Computed values

According to HSE06@PBE, a two-dimensional structure of 2H β-GaSe (layer count 2) has an ionization energy of 5.88 eV. As measured, GaSe (phase not stated) has an ionisation energy of 5.4 eV.

At the LDA level, a (110)-oriented surface of CsCl-type TlI (space group Pm-3m, No. 221) (11.9-Å-thick slab) shows an ionization energy of 5.69 eV. When TlI (Cmcm) is measured, the ionisation energy is 5.6 eV (p-type).

At the vdW-DF2 level, a (11-20)-oriented surface of InGaSbAs (space group R3m, No. 160) (4.3-Å-thick slab) shows an ionization energy of 4.96 eV.

According to GGA-PBEsol, a (100)-oriented surface of Sr2ZrTiO6 (space group I4/m, No. 87) (5.6-Å-thick slab) has an ionization energy of 5.44 eV.

According to HSE06@PBE, the (11-20) surface of wurtzite AlN (space group P63mc) (7.8 Å film) has an ionization energy of 6.56 eV. In the lab, AlN (P63mc) shows an ionisation energy of 9.5 eV (air-exposed epitaxial film, unchanged after sputter and anneal, synchrotron ARUPS).

According to PBE0@PBE, the (11-20) surface of Zn2SeTe (space group R3m) (6.3 Å film) has an ionization energy of 6.42 eV.

At the LDA level, a (001)-oriented surface of rock-salt LiCl (space group Fm-3m, No. 225) (10.1-Å-thick slab) shows an ionization energy of 7.21 eV.

According to SCAN, a two-dimensional structure of α-SnSe (layer count 3) has an ionization energy of 4.51 eV. Measurements on SnSe (orthorhombic (GeS-type, Pnma)) find an ionisation energy of 4.92 eV ((100) face, XPS secondary cut-off).

At the PBE+D3 level, a two-dimensional structure of GeS shows an ionization energy of 5.11 eV.

According to r²SCAN, the (11-20) surface of SiGe3 (space group P3m1) (8.0 Å film, hydrogen-capped) has an ionization energy of 4.90 eV.

According to PBE+D4, a (100)-oriented surface of CsAg3S2 (space group C2/m, No. 12) (7.3-Å-thick slab) has an ionization energy of 4.07 eV.

At the rSCAN level, the (11-20) surface of CuGaTe2 (space group R-3m) (4.0 Å film) shows an ionization energy of 5.42 eV.

According to optB88-vdW, a sheet of Sn2SSe3 (space group Pc) (2 layers) (remark: doubtful) has an ionization energy of 6.24 eV.

At the r²SCAN level, a (001)-oriented surface of tetragonal PbWO4 (6.0-Å-thick slab) shows an ionization energy of 7.55 eV.

At the HSE06+D3(BJ) level, a (100)-oriented surface of MgPbO2 (space group P4/nmm, No. 129) (9.6-Å-thick slab) shows an ionization energy of 5.69 eV.

At the HSE06+D3(BJ) level, a (0001)-oriented surface of alpha-quartz SiO2 (16.4-Å-thick slab) shows an ionization energy of 9.59 eV. Experiment gives SiO2 (amorphous) an ionisation energy of 9.4 eV.

At the HSE06@PBE level, a (11-20)-oriented surface of Al2CO (space group P-6m2, No. 187) (6.9-Å-thick slab) shows an ionization energy of 5.86 eV.

According to TPSS, a (11-20)-oriented surface of Zn2SSe (space group R3m, No. 160) (7.8-Å-thick slab) has an ionization energy of 5.90 eV.

At the HSE06@PBE level, a two-dimensional structure of Sn2Ge6S3Se5 (space group Pm, No. 6) (number of layers: 1) shows an ionization energy of 4.92 eV.

At the GGA-PBE level, a (010)-oriented surface of fergusonite LaNbO4 (space group C2/c, No. 15) (11.4-Å-thick slab) shows an ionization energy of 6.56 eV.

According to HSE, a (11-20)-oriented surface of In3GaN3As (space group P3m1, No. 156) (5.4-Å-thick slab) has an ionization energy of 5.06 eV.

At the r2SCAN+rVV10 level, a two-dimensional structure of BiSbSe3 (space group Cm, No. 8) (layer count 2) (remark: doubtful) shows an ionization energy of 5.75 eV.

According to r²SCAN, a (111)-oriented slab of Rb2S (around 9 angstroms thick, outermost rubidium swapped out for cesium) has an ionization energy of 2.53 eV.

According to WC, a (100)-oriented surface of In2GaP3 (space group I-4m2, No. 119) (4.0-Å-thick slab) has an ionization energy of 5.23 eV.